ZnMg₂O₃ (P-6m2, #187) | DFT-r2SCAN | volume: 11 A^3/atom
SnZrSrBaO₆ (F-43m, #216), under biaxial strain of +1.6% in the (001) plane | rigid-ion Morse (force field) | elastic strain energy: 7.578 meV/atom | half-trace of the in-plane stress tensor (compression negative): 5.166 GPa
In₂AgRbBr₈ (P-1, #2), 2 GPa | DFT-r2SCAN (remark: doubtful) | orientationally averaged effective hole mass (harmonic average): 1.998 m0
AlScO₃ (R3c, #161), 2.5 GPa | DFT-PBEsol (remark: doubtful) | lattice constant c: 13.06 angstrom
CaNb2O6 (Pbcn) | DFT (LDA) | volume: 12 A^3/atom; vs experiment: volume 12.41 Å³/atom (diffraction)
AlGa₃As₃Sb (Cm, #8) | HSE06@PBE | calculated band-gap energy: 1.1 eV
t-ZrO₂, under biaxial strain of -3% in the (110) plane | DFT-PBE | elastic strain energy: 27.13 meV/atom | half-trace of the in-plane stress tensor (compression negative): -13.12 GPa
zinc-blende CdTe (F-43m), -1.2% biaxial strain in the (001) plane | SCAN | volume: 34 A^3/atom; vs experiment: unstrained CdTe (F-43m): volume 34.01 Å³/atom (diffraction)